Computed values

When Pb4GeSn3 (space group P2) (+2% uniaxial strain along [001]) is calculated with r2SCAN meta-GGA, the DOS near EF (about ±0.2 eV) is 0.156 states/eV per atom, the strain energy Es is 1.443 meV atom⁻¹ and the applied uniaxial stress (σ > 0 for tension) is 0.668 GPa. When ZrN (space group Fm-3m) (on the lattice of TiN) is calculated with DFT (PBE), the DOS near EF (about ±0.2 eV) is 0.263 states/eV per atom and the mean magnitude of the group velocity on the Fermi surface is 12.05 10⁵ m/s. When titanium(III) nitride (space group Fm3̄m) (on the lattice of ScN) is calculated with DFT (PBEsol), the DOS near EF (about ±0.2 eV) is 0.533 states/eV per atom and the mean magnitude of the group velocity on the Fermi surface is 5.886 10⁵ m/s. When NbPI (space group P3m1) is calculated with DFT (PBE), the DOS near EF (about ±0.2 eV) is 0.992 states/eV per atom and the mean magnitude of the group velocity on the Fermi surface is 3.009 10⁵ m/s. When Ag₂CuSn intermetallic (space group Pm) (+2.4% biaxial strain in the (001) plane) is calculated with DFT (PBEsol), the DOS near EF (about ±0.2 eV) is 0.279 states/eV per atom and the average of the two in-plane principal stresses (tension taken as positive) is 2.474 GPa. When stannite copper cobalt tin selenide (+2.4% biaxial strain in the (110) plane, other dimensions held) is calculated with DFT (PBEsol), the DOS near EF (about ±0.2 eV) is 0.483 states/eV per atom, the spin polarization near EF is -35.70 %, the largest local magnetic moment (spin contribution) is 1.858 μB, the strain energy Es is 10.15 meV atom⁻¹ and the average of the two in-plane principal stresses (tension taken as positive) is 3.295 GPa. When TaW₃CN₃ (space group P3m1) is calculated with r2SCAN meta-GGA, the DOS near EF (about ±0.2 eV) is 0.365 states/eV per atom. When Al₂SbBr (space group P6̄m2) is calculated with r2SCAN+rVV10, the DOS near EF (about ±0.2 eV) is 0.208 states/eV per atom. We ran SCAN on Ti₃Co₃GeSi₂ (space group P6̄2m) and found that its DOS near EF (about ±0.2 eV) is 0.565 states/eV per atom, its spin polarization near EF is 10.60 % and its largest local magnetic moment (spin contribution) is 0.468 μB. When LaHg₂ intermetallic (space group P6/mmm) (on the lattice of LaGa2) is calculated with DFT (PBEsol), the DOS near EF (about ±0.2 eV) is 1.188 states/eV per atom and the mean magnitude of the group velocity on the Fermi surface is 3.644 10⁵ m/s. When palladium monosilicide (space group F4̄3m) (at 12 GPa) is calculated with DFT (PBE), the DOS near EF (about ±0.2 eV) is 0.409 states/eV per atom and the mean magnitude of the group velocity on the Fermi surface is 10.28 10⁵ m/s. We ran DFT (PBE) on RbHg₄As₃ (rubidium mercury arsenide) (space group P4/mmm) and found that its DOS near EF (about ±0.2 eV) is 0.386 states/eV per atom. When platinum (space group Fm3̄m) is calculated with WC+SOC, the DOS near EF (about ±0.2 eV) is 1.604 states/eV per atom and the mean magnitude of the group velocity on the Fermi surface is 4.004 10⁵ m/s. When tetragonal perovskite monostrontium ruthenate (space group I4/mcm) (-0.8% biaxial strain in the (100) plane) is calculated with DFT (PBEsol), the DOS near EF (about ±0.2 eV) is 0.534 states/eV per atom, the spin polarization near EF is -21.96 % and the largest local magnetic moment (spin contribution) is 1.183 μB. As measured, SrRuO3 (Pnma) has an ordered moment of 1.4 μB (for Ru, at a low temperature, by neutron diffraction, on a powder). When MoB4 (space group Immm) (+1% biaxial strain in the (001) plane) is calculated with DFT (PBEsol), the DOS near EF (about ±0.2 eV) is 0.086 states/eV per atom, the strain energy Es is 3.320 meV atom⁻¹ and the average of the two in-plane principal stresses (tension taken as positive) is 6.354 GPa. When LaNiSi (lanthanum nickel silicide) (space group I4₁md) (-1% biaxial strain in the (001) plane) is calculated with DFT-LDA, the DOS near EF (about ±0.2 eV) is 0.733 states/eV per atom, the strain energy Es is 1.891 meV atom⁻¹ and the average of the two in-plane principal stresses (tension taken as positive) is -1.612 GPa. We ran PBE+SOC on SrMg intermetallic (space group Pm3̄m) (on the lattice of SrHg) and found that its DOS near EF (about ±0.2 eV) is 0.806 states/eV per atom and its mean magnitude of the group velocity on the Fermi surface is 4.721 10⁵ m/s. When InGaAl2Se6 (space group R3) is calculated with DFT (PBE) (remark: doubtful), the DOS near EF (about ±0.2 eV) is 0.012 states/eV per atom. We ran r2SCAN meta-GGA on Ni₃Cu₃Sn₂ intermetallic (space group Pmm2) and found that its DOS near EF (about ±0.2 eV) is 0.479 states/eV per atom. When FeNiB2 (space group Pmn21) is calculated with r2SCAN meta-GGA (remark: doubtful), the DOS near EF (about ±0.2 eV) is 0.229 states/eV per atom. We ran LAK on TiNb₇ intermetallic (space group P2/m) (on the lattice of TiMo7) and found that its DOS near EF (about ±0.2 eV) is 1.211 states/eV per atom. When PbZnSe₂ (lead zinc selenide) (space group R3̄m) (-3.6% biaxial strain in the (0001) plane, other dimensions held) is calculated with r2SCAN meta-GGA (remark: doubtful), the DOS near EF (about ±0.2 eV) is 0.050 states/eV per atom. We ran r2SCAN meta-GGA on Ba2InVO6 (space group P4/mmm) and found that its DOS near EF (about ±0.2 eV) is 0.091 states/eV per atom. We ran vdW-DF-C09 on Fe₃In₂ intermetallic (space group R3̄m) (+1% biaxial strain in the (0001) plane) and found that its DOS near EF (about ±0.2 eV) is 0.859 states/eV per atom, its spin polarization near EF is -49.07 % and its largest local magnetic moment (spin contribution) is 2.029 μB. We ran DFT (PBEsol) on Ti2PN (space group P4/mmm) and found that its DOS near EF (about ±0.2 eV) is 0.572 states/eV per atom and its mean magnitude of the group velocity on the Fermi surface is 5.221 10⁵ m/s. We ran DFT (PBEsol) on MoCrC₂Se₂ (space group P2/m) and found that its DOS near EF (about ±0.2 eV) is 0.487 states/eV per atom. We ran r2SCAN meta-GGA on Si₃NbC₄ (space group Cmmm) and found that its DOS near EF (about ±0.2 eV) is 0.191 states/eV per atom. We ran SCAN on Pb₂SiC (space group Pmm2) (-2.4% uniaxial strain along [001]) and found that its DOS near EF (about ±0.2 eV) is 0.329 states/eV per atom and its mean magnitude of the group velocity on the Fermi surface is 9.144 10⁵ m/s. When CoAg intermetallic (space group P6₃/mmc) (on the lattice of CoPd) is calculated with DFT (PBEsol), the DOS near EF (about ±0.2 eV) is 1.138 states/eV per atom, the mean magnitude of the group velocity on the Fermi surface is 2.955 10⁵ m/s, the spin polarization near EF is -74.36 % and the largest local magnetic moment (spin contribution) is 1.662 μB. When TaHfC2 (space group R-3m) is calculated with DFT (PBE), the DOS near EF (about ±0.2 eV) is 0.274 states/eV per atom and the mean magnitude of the group velocity on the Fermi surface is 7.533 10⁵ m/s. We ran DFT-LDA on NbSSe (space group P3̄m1) and found that its DOS near EF (about ±0.2 eV) is 0.891 states/eV per atom. When AgIn intermetallic (space group C2/m) (+1.5% biaxial strain in the (001) plane) is calculated with LDA (VWN), the DOS near EF (about ±0.2 eV) is 0.323 states/eV per atom and the mean magnitude of the group velocity on the Fermi surface is 11.89 10⁵ m/s.